{"compound": "Co2PdNiGe4", "space_group": "Pm", "method": "GGA-PBEsol", "DOS near EF (about ±0.2 eV) [states/eV per atom]": 0.335}
{"compound": "TaCo2Ag", "space_group": "P4/mmm", "method": "MS2", "remark": "doubtful", "DOS near EF (about ±0.2 eV) [states/eV per atom]": 0.181}
{"compound": "GaB2N2Sb", "space_group": "Cm", "system": "under an applied pressure of 2 GPa", "method": "optB88-vdW", "DOS near EF (about ±0.2 eV) [states/eV per atom]": 0.310}
{"compound": "WMo2", "space_group": "C2/m", "system": "+1% (001) biaxial strain", "method": "GGA-PBEsol", "DOS near EF (about ±0.2 eV) [states/eV per atom]": 0.549, "elastic strain energy [meV atom⁻¹]": 4.434, "mean in-plane stress (negative in compression) [GPa]": 4.744}
{"compound": "VMoGeSi3", "space_group": "Amm2", "system": "at 4.5 GPa", "method": "LDA (VWN)", "DOS near EF (about ±0.2 eV) [states/eV per atom]": 0.364}
{"compound": "Re5As4", "space_group": "I4/m", "method": "GGA-PBE", "DOS near EF (about ±0.2 eV) [states/eV per atom]": 0.673}
{"compound": "fcc Ni", "expt.": "ordered moment 0.6 μB (for Ni, reduced to saturation at 0 K)", "method": "WC", "DOS near EF (about ±0.2 eV) [states/eV per atom]": 1.717, "mean Fermi velocity ⟨vF⟩ [10⁵ m/s]": 2.778, "spin polarisation of the electronic states near the Fermi level [%]": -79.17, "largest on-site spin moment [Bohr magnetons]": 0.637}
{"compound": "IrOTe", "space_group": "P3m1", "method": "GGA-PBE", "DOS near EF (about ±0.2 eV) [states/eV per atom]": 1.171, "mean Fermi velocity ⟨vF⟩ [10⁵ m/s]": 2.050, "G_VRH [GPa]": 9.46, "Hill-averaged Young's modulus [GPa]": 26.96, "C11 [GPa]": 108.5, "C12 [GPa]": 97.00}